Calculated properties

Ga3As3N8 in Pm
functional: PET-OMat-S (machine-learned potential)
average volume per atom: 12.9 Å³/atom

AlNb2C MAX phase in P63/mmc
functional: PET-MAD-S 1.6 (machine-learned potential)
average volume per atom: 14.5 Å³/atom

cubic BiSnBaNaO6 in F-43m
functional: MACE-MPA-0 (machine-learned potential)
average volume per atom: 14.8 Å³/atom

B2 HgLu
functional: DFT (PBE)
average volume per atom: 24.5 Å³/atom
experimental value: volume 23.46 Å³/atom (diffraction)

rhombohedral Cd2SSe in R3m
functional: Stillinger-Weber (force field)
average volume per atom: 26.2 Å³/atom

monoclinic ScB7N8 in Cm
functional: PBE+D3(BJ)
average volume per atom: 9.4 Å³/atom

trigonal Cd4Se3Te in P3m1, (0001) biaxial strain, ε = +1.2%
functional: DFT (PBE)
average volume per atom: 31.8 Å³/atom

hexagonal CuBa2S3 in P-6
functional: DFT (PBE)
average volume per atom: 35.6 Å³/atom

gamma''-FeN, external pressure of 3 GPa
functional: DFT (r2SCAN)
remark: doubtful
average volume per atom: 9.2 Å³/atom
experimental value: FeN (F-43m) at ambient pressure: volume 9.99 Å³/atom (diffraction)

tetragonal RuSrO3 in I4/mcm
functional: DFT (PBEsol)
average volume per atom: 11.9 Å³/atom
experimental value: RuSrO3 (Pnma): volume 12.08 Å³/atom (diffraction)

rhombohedral InCdScO4 in R3m, (11-20) biaxial strain, ε = -1%
functional: PET-OMAD-S (machine-learned potential)
average volume per atom: 13.6 Å³/atom

monoclinic Ni2PdPtGe4 in Pm, (001) biaxial strain, ε = -2%
functional: PET-OMat-S (machine-learned potential)
average volume per atom: 15.1 Å³/atom

KBr in Pm-3m, at 8 GPa
functional: DFT (PBEsol)
average volume per atom: 23.9 Å³/atom
experimental value: KBr (Fm-3m) at ambient pressure: volume 35.69 Å³/atom (diffraction)

tetragonal Cd5S2SeTe2 in I-4m2
functional: Stillinger-Weber (force field)
average volume per atom: 28.8 Å³/atom

4H-Ge
functional: DFT-LDA
average volume per atom: 21.8 Å³/atom
experimental value: Ge (Fd-3m): volume 22.64 Å³/atom (298 K, diffraction)

WSe3 in P4/nmm
functional: DFT (PBE)
average volume per atom: 38.0 Å³/atom

tetragonal Ta2Se8I in I422, (001) biaxial strain, ε = -0.8%
functional: DFT (PBE)
average volume per atom: 27.7 Å³/atom

monoclinic ScLi2LaO4 in C2/m, external pressure of 10 GPa
functional: SevenNet-l3i5 (machine-learned potential)
average volume per atom: 11.2 Å³/atom

trigonal SnO2 in P3221
functional: DFT (PBE)
average volume per atom: 18.3 Å³/atom
experimental value: SnO2 (P42/mnm): volume 11.92 Å³/atom (diffraction)

Al in Fm-3m, -1% biaxial strain in the (001) plane
functional: DFT (PBEsol)
average volume per atom: 15.9 Å³/atom
experimental value: unstrained Al (Fm-3m): volume 16.41 Å³/atom (diffraction)

tetragonal Ge3C in P-4m2
functional: GFN1-xTB (tight binding)
average volume per atom: 18.3 Å³/atom

orthorhombic Ni2Pt3IrFe2 in Pmmm
functional: PET-OMat-S (machine-learned potential)
average volume per atom: 13.5 Å³/atom

WS2 in P63/mmc, +1.5% uniaxial strain along [1-100]
functional: GFN1-xTB (tight binding)
average volume per atom: 17.2 Å³/atom
experimental value: unstrained WS2 (P63/mmc): volume 17.68 Å³/atom (diffraction)

hexagonal HgS in P63mc
functional: Stillinger-Weber (force field)
average volume per atom: 25.1 Å³/atom
experimental value: HgS (F-43m): volume 25.05 Å³/atom (diffraction)

tetragonal ZrO2 in I4/m
functional: WC
average volume per atom: 14.2 Å³/atom
experimental value: ZrO2 (P21/c): volume 11.74 Å³/atom (diffraction)

trigonal Al6Pt3Co in P3m1
functional: EAM (force field)
average volume per atom: 15.9 Å³/atom

In2GaAlSb4 in Pmm2
functional: DFT-LDA
average volume per atom: 30.8 Å³/atom

PbHg2ZnTe4 in Amm2
functional: MACE-MPA-0 (machine-learned potential)
average volume per atom: 38.2 Å³/atom

trigonal AuAg3I4 in P3m1, (0001) biaxial strain, ε = -1.5%
functional: PET-OMAD-S+D3(BJ) (machine-learned potential)
average volume per atom: 27.6 Å³/atom

monoclinic Co2Ir in C2/c, (001) biaxial strain, ε = -2.25%
functional: DFT (PBE)
average volume per atom: 11.8 Å³/atom

cubic WS3 in Pm-3m, (111) biaxial strain, ε = -2.4%
functional: rev-vdW-DF2
average volume per atom: 24.9 Å³/atom

orthorhombic Nb4Mn2Si5 in Ibam
functional: DFT (PBE)
average volume per atom: 14.5 Å³/atom